DFT results

Within TASK, Li8Mg4Hg3ZnP8 [Pm, No. 6] is found to have a calculated band gap of 0.8 eV.

Ba2GaTaO6 [Fm-3m] was studied in HSE06, where its calculated band gap equals 5.6 eV.

Within HSE06, WTeSe [P-3m1, No. 164] is found to have a calculated band gap of 1.1 eV.

Within HSE06, beryllium silicate [I-4, No. 82] is found to have a calculated band gap of 8.1 eV. Experiment gives Be2SiO4 (R-3) a band gap of 8.5 eV (single crystal, 300 K, estimate from VUV reflection and luminescence excitation spectra).

Within HSE06, LuB3O6 [R3c] is found to have a calculated band gap of 6.8 eV.

Within HSE06, the cesium calcium hydride Cs2CaH4 [I4/mmm, No. 139] is found to have a calculated band gap of 4.1 eV.

Within r2SCAN, TaW2 [P42/mmc] is found to have a calculated band gap of 0.0 eV.

Within r2SCAN, the aluminum tin oxide Al2SnO5 [Cm, No. 8] is found to have a calculated band gap of 3.7 eV.

ordered Sc0.5Al0.5N [Pna21, No. 33] was studied in HSE06, where its calculated band gap equals 4.3 eV.

BONH2 [Cc, No. 9] was studied in HSE06, where its calculated band gap equals 7.8 eV.

stannite Ag2CdGeSe4 [I-42m, No. 121] was studied in HSE06, where its calculated band gap equals 0.8 eV.

Within r2SCAN, V3BN [Pnma] is found to have a calculated band gap of 0.0 eV.

CsInWO4BrCl [P-1, No. 2] was studied in HSE06, where its calculated band gap equals 4.7 eV.

AgGaSi2As2P2 [P-4, No. 81] was studied in HSE06, where its calculated band gap equals 1.3 eV.

Within r2SCAN, WO3 [Fd-3m] is found to have a calculated band gap of 3.0 eV. When WO3 (P21/c) is measured, the band gap is 2.8 eV (approximate).

Within HSE06, Al3BO6 [Pnma, No. 62] is found to have a calculated band gap of 7.6 eV.

the copper beryllium aluminum oxide CuBeAlO3 [R3m, No. 160] was studied in HSE06, where its calculated band gap equals 3.8 eV.

Within HSE06, HfTi2O6 [P42/mnm] is found to have a calculated band gap of 3.8 eV.

ZnHfO3 [R-3c] was studied in HSE06, where its calculated band gap equals 5.3 eV.

MoO2Cl2 [C2/m] was studied in r2SCAN, where its calculated band gap equals 2.2 eV.

Within r²SCAN+rVV10, Ba2TiNb2WO12 [P1, No. 1] is found to have a calculated band gap of 2.9 eV.

Rb2Y2Al2OS6 [P-31m] was studied in HSE06, where its calculated band gap equals 3.4 eV.

Within HSE06, thallium(I) fluoride [P-3m1, No. 164] is found to have a calculated band gap of 4.0 eV.

Rb2Tl2HgMn5Te8 [P21212] was studied in HSE06, where its calculated band gap equals 1.8 eV.